rVV10 predicts that SnO (space group Pmn21) (+2.4% biaxial strain in the (010) plane) (remark: without LO-TO splitting) has a maximum zone-center phonon frequency (no LO-TO splitting) of 470 1/cm.
PBE0@PBE predicts that MgSnO2 (space group P4mm) (on the lattice of CdSnO2) has a calculated direct band gap of 3.289 eV.
SCAN predicts that cubic PbRbBr$_{3}$ (space group Pm-3m) (6 GPa) has an electron effective mass m* of 0.13 m₀.
DFT-r2SCAN predicts that SnSi$_{3}$C$_{2}$Ge$_{2}$ (space group Amm2) has a cell length a of 3.784 angstrom, a cell length b of 6.426 angstrom, a unit-cell edge length c of 10.78 angstrom, a ρ$_{calc}$ of 4.715 g/cm3 and an average nearest-neighbour interatomic distance of 2.074 angstrom.
GFN1-xTB (tight binding) predicts that a sheet of NbMo2ReS8 (+2% biaxial strain in its plane) has a strain-induced change in total energy of 7.174 meV/atom and an avg. in-plane σ$_{2D}$ (tension > 0) of 1.837 N/m.
DFT-PBEsol predicts that PbAsO$_{3}$ (space group Fm-3m) (4 GPa) has a cell length a of 7.849 angstrom, a ρ$_{calc}$ of 9.069 g/cm3, an average nearest-neighbour interatomic distance of 2.066 angstrom, a shortest Pb–X distance (X in the first shell) of 2.777 angstrom, a longest Pb–X distance (X = first-shell neighbor) of 2.777 angstrom and a volumetric strain of -2.297 %.
PBE+D3(BJ) gives AuErH$_{2}$F$_{2}$ (space group R3m) a largest atomic spin magnetic moment of 2.733 μ_B.
r2SCAN+rVV10 predicts that Mo2SSeTe2 (space group P3m1, #156) ((0001) plane strained biaxially by +2%) (remark: doubtful: two programs disagree under rev-vdW-DF2) has a unit-cell edge length c of 13.36 angstrom and a lattice strain Δd/d$_{0}$ of the (0001) planes of -0.982 %.
DFT (LDA) gives hexagonal BN (-4.5% (0001) biaxial strain) a strain-induced change in total energy of 138.2 meV/atom and an average in-plane normal stress (+ tensile, − compressive) of -62.65 GPa.
DFT (LDA) predicts that WTiS$_{3}$Se (space group P3m1) has a near-Fermi-level density of states (DOS, window half-width ≈ 0.4 eV) of 0.303 states/eV per atom.
optB88-vdW gives Y4AlN5 (space group R-3m) an electron effective mass m* of 0.23 m₀.
PBE0@PBE gives SnZrCa$_{2}$O$_{6}$ (space group P4/mmm) (fixed Pb$_{2}$ZrSnO$_{6}$ cell) a calculated electronic band gap of 4.40 eV.
DFT-PBE predicts that AgZnPt$_{2}$ (space group P4/mmm) has a lowest zone-centre optic mode frequency (negative when imaginary) of 87.98 1/cm.
GFN1-xTB (tight binding) predicts that wurtzite GaAs (space group P6$_{3}$mc) (ε_[0001] = +1.5%, uniaxial) has a strain-induced change in total energy of 1.787 meV/atom and a uniaxial normal stress (compression negative) of 1.561 GPa.
DFT (LDA) gives Fe$_{6}$HfGe$_{6}$ (space group P6/mmm) a calculated electronic band gap of 0.00 eV.
PET-MAD-S 1.6 (machine-learned potential) gives Mg$_{3}$Pb$_{3}$S$_{2}$Se$_{4}$ (space group P4mm) a formation energy per atom of -1.01 eV per atom.
PET-OMat-S (machine-learned potential) gives Co$_{2}$NiS$_{4}$ (space group Fd-3m) (-2.4% (110) biaxial strain) a V/N of 14.2 Å3/atom.
PBE0@PBE gives Mg4GeSiO8 (space group P3m1) a calculated electronic band gap of 6.58 eV.
DFT-PBEsol predicts that GeSi5N8 (space group Pm) (+2.25% biaxial strain in the (001) plane) has a longest N–X distance (X = first-shell neighbor) of 1.849 angstrom and a lattice strain Δd/d$_{0}$ of the (001) planes of -1.692 %.
DFT-r2SCAN predicts that Co$_{6}$HfGe$_{3}$Si$_{3}$ (space group P-6m2) has a ρ$_{calc}$ of 8.717 g/cm3, an average nearest-neighbour interatomic distance of 2.369 angstrom, a cell length a of 4.932 angstrom, a unit-cell edge length c of 7.545 angstrom and a ⟨d⟩ from the Hf site to its 20 NNs of 2.961 angstrom.
PBE+D3(BJ) predicts that InPS$_{2}$Te$_{2}$ (space group C2) (biaxially strained by -3% in the (001) plane, cell otherwise fixed) has a strain-induced change in total energy of 8.936 meV/atom and an average in-plane normal stress (+ tensile, − compressive) of -1.708 GPa.
DFT-PBEsol gives CoFe (space group Pm-3m) a Θ$_{D}$ (elastic) of 505.0 K.
PET-OMat-S (machine-learned potential) gives TaFeBa$_{2}$O$_{6}$ (space group P4/mmm) a lowest zone-centre optic mode frequency (negative when imaginary) of 58.40 1/cm.
B3LYP predicts that NbLaO$_{4}$ (space group P-4m2) has a calculated direct band gap of 3.791 eV. In experiments on NbLaO4 (monoclinic fergusonite, C2/c), the band gap is 4.35 eV (powder, UV-vis diffuse reflectance).
DFT-PBEsol predicts that Zn$_{4}$CdMgO$_{6}$ (space group P2/m) has a Θ$_{D}$ (elastic) of 474.4 K.
rev-vdW-DF2 predicts that Sn$_{3}$ZnO$_{4}$ (space group P4mm) has a V/N of 17.7 Å3/atom.
DFT-PBE predicts that Ti$_{2}$HfBa$_{3}$O$_{9}$ (space group Cmm2) (remark: doubtful: it includes the strain energy of another functional's geometry) has a formation energy per atom of -3.13 eV per atom.
DFT-r2SCAN predicts that Al$_{3}$AsSb$_{2}$ (space group Imm2) (remark: without LO-TO splitting) has a maximum zone-center phonon frequency (no LO-TO splitting) of 346 1/cm.
DFT-PBEsol predicts that Si$_{2}$GeO$_{6}$ (space group C222) (+1.5% (001) biaxial strain) has an electron effective mass m* of 0.53 m₀.
DFT-PBEsol gives FeBiSc$_{2}$O$_{6}$ (space group R3) (+4.5% (11-20) biaxial strain) a magnetic moment of 0.50 μB/atom.
HSE06@PBE predicts that Al$_{5}$GaPSb$_{4}$As (space group Pm) has a calculated electronic band gap of 1.06 eV.
DFT-r2SCAN predicts that VHfSi$_{2}$ (space group R-3m) has a formation energy per atom of -0.33 eV per atom.